Crystal & Space group & System & Functional & Result & measured \\
\hline
MgZr2Ti & P4/mmm & - & GGA-PBEsol & volume 20.9 Å³/atom & - \\
Al5 In2 P3 Sb4 & R3m, No. 160 & - & GGA-PBEsol & elastic constant C44 25.42 GPa; Poisson's ratio (Hill average) 0.289; Vickers hardness (empirical estimate) 4.350 GPa; longitudinal speed of sound in a polycrystal 4.805 km/s; transverse speed of sound in a polycrystal 2.618 km/s; elastic Debye temperature 291.1 K & - \\
O3 Sb1 Y1 & R3m, No. 160 & - & GGA-PBEsol & elastic Debye temperature 284.4 K & - \\
Al1 Co1 Mn2 & F-43m, No. 216 & -1% axial strain in the [001] direction & HSE & net magnetic moment 2.02 μB/atom & Al1 Co1 Mn2 (F-43m): net moment = 0.482 μB/atom (on a polycrystal) \\